r²SCAN gives Pt2NbMg (P4/mmm) (remark: without LO-TO splitting) a highest-frequency Γ mode without LO–TO splitting of 301 cm^-1.
HSE06 predicts that Li5CuO4 (C2/m) (-1% biaxial strain in the (100) plane) has a calculated minimum vertical band gap of 3.179 eV, an E_strained − E_unstrained of 1.038 meV per atom and a direction-averaged in-plane stress σ_ip (positive for tension) of -1.794 GPa.
r²SCAN gives CSi9 (I-4) a formation energy per atom of 0.1 eV atom⁻¹.
Experiment gives unstrained AlSb (zincblende, F-43m) a band gap of 1.63 eV. GW (G0W0@r2SCAN) gives cubic AlSb (+0.75% [110]/[001] shear strain) a calculated electronic band gap of 1.9 eV.
PBEsol gives Al3In2N5 (R3m) (ε_biax = -1% in the (0001) plane) an atomic volume of 12 Å³/atom.
rev-vdW-DF2 predicts that HfNiP (P-6m2) (+2.4% biaxial strain in the (0001) plane) has an atomic volume of 15 Å³/atom.
r2SCAN+D3(BJ) predicts that ZrTeS4 (C2/m) has an atomic volume of 24 Å³/atom.
r²SCAN predicts that ZnNiPtLa (R3m) (remark: doubtful: differences from other cells or methods may come from unequal k-meshes, smearings or other settings) has a minimum optical phonon frequency ω_min at the Γ point (imaginary modes negative) of 75.07 cm^-1.
HISS predicts that Zn2La4SrBaO10 (I422) has a calculated electronic band gap of 5.5 eV.
HISS gives Gd2BaO3 (C2/m) a magnetic moment per atom of 0.0 μ_B/atom.
LMBJ predicts that ScGaN2 (P4mm) has a calculated minimum vertical band gap of 1.543 eV.
G0W0+BSE predicts that InNaRb2Cl6 (Fm-3m) has an E_B of the lowest-lying direct exciton of 1.092 eV, a R(589 nm) of 6.594 % and a 589 nm refractive index of 1.691.
r²SCAN gives Ru3AgYb2Si4 (C222) a formation energy per atom of -0.7 eV atom⁻¹.
As measured, Ti6O (P-31m) has a volume of 15.43 Å³/atom (diffraction). r²SCAN gives Ti6O (Cmmm) an atomic volume of 15 Å³/atom.
PBEsol predicts that Al5TiY4 (P4/mmm) has a formation energy per atom of -0.4 eV atom⁻¹.
r2SCAN+SOC predicts that Ir4YSr (F-43m) (fixed CaYIr4 cell) has an electronic density of states near the Fermi level (within about 0.2 eV) of 0.866 states/eV per atom.